Computed values

Formula & Symmetry & System & Theory & Result & measured \\
\hline
MoNBr2 & Ama2 & - & r2SCAN+rVV10 & formation energy from the elements -0.47 eV per atom & - \\
NiMnTcO4 & Imma & - & r2SCAN+U & site magnetic moment (max.) 3.95 μ_B; saturation magnetic polarisation Js 0.00 T; energy advantage of parallel spin alignment over the best alternative arrangement -100 meV per magnetic atom & - \\
Cs2RbGaF6 & Fm-3m & - & r2SCAN & total magnetic moment per atom 0.00 μB per atom & - \\
SnBr2 & Pnma & - & HSE06 with spin-orbit coupling & Eg (HSE06+SOC) 3.06 eV; HSE06 spin splitting at the valence band maximum 0.000 meV; Rashba parameter at the valence band maximum (HSE06) 0.00 eV Å; HSE06 spin splitting at the conduction band minimum 0.000 meV; Rashba parameter at the conduction band minimum (HSE06) 0.00 eV Å; valley splitting at the valence band maximum (HSE06) 0.000 meV & band gap 3.4 eV (powder, 300 K, diffuse reflectance) \\
SrPdH3 & Pm-3m & - & r2SCAN & crystal density 5.85 g/cc; signed distance to the hull of all other phases (positive above) -64 meV/atom; atomisation energy per atom 3.16 eV per atom; density of states at the Fermi energy 0.13 per eV per atom & - \\
TaI2Cl3 & Pmmn & - & HSE06 & calculated Eg^dir 3.02 eV & - \\
wurtzite CdO & P63mc & - & r2SCAN & formation energy from the elements -1.18 eV per atom & CdO (monteponite, Fm-3m): formation enthalpy -258.2 kJ/mol, or -1.338 eV/atom \\
ReSeBr3 & C2/m & - & HSE06 & calculated electronic band gap 0.74 eV & - \\
Hf2CoCuGa2 & P3m1 & - & r2SCAN & calculated electronic band gap 0.00 eV & - \\
SrRu2GeSi & Fdd2 & - & r2SCAN & total magnetic moment per atom 0.00 μB per atom & - \\
PrPd2In7 & I4/mmm & - & r2SCAN & crystal density 8.20 g/cc; signed distance to the hull of all other phases (positive above) -8 meV/atom; density of states at the Fermi energy 0.27 per eV per atom & - \\
Be6As3P & P42/nmc & - & r2SCAN+rVV10 & V/N 14.3 A^3/atom & - \\
TiPtGa & P63/mmc & - & PBE & total magnetic moment per atom 0.00 μB per atom & - \\
CdInAlSe4 & I-4 & - & an optimally tuned hybrid with spin-orbit coupling & calculated electronic band gap 2.74 eV & - \\
NbCo2Pt & P4/mmm & - & r2SCAN+rVV10 & formation energy from the elements -0.29 eV per atom & - \\
YScCo2Ge4 & Pmma & - & r2SCAN & formation energy from the elements -0.52 eV per atom & - \\
VI3 & P-1 & - & r2SCAN+U+rVV10 & V/N 35.2 A^3/atom & - \\
SrZnSiO4 & Cc & - & PBE & V/N 14.0 A^3/atom & - \\
Ba3Fe4O8Br2 & R-3 & - & PBE & site magnetic moment (max.) 3.17 μ_B; saturation magnetic polarisation Js 0.00 T; energy advantage of parallel spin alignment over the best alternative arrangement -649 meV per magnetic atom & - \\
Zr2CS MAX phase & - & - & r2SCAN & total magnetic moment per atom 0.00 μB per atom & - \\
K3AlH6 & I4/mmm & - & r2SCAN & crystal density 1.62 g/cc; atomisation energy per atom 2.26 eV per atom & - \\
Rb2Sr2NF3 & R-3m & - & r2SCAN+rVV10 & total magnetic moment per atom 0.00 μB per atom & - \\
SrRuN2 & P4/mmm & - & r2SCAN & V/N 14.4 A^3/atom & - \\
UOI & P4/nmm & compare: mixture & PBEsol against the same mixture & E(compound) − E(competing-phase mixture) in PBEsol 56 meV/atom & - \\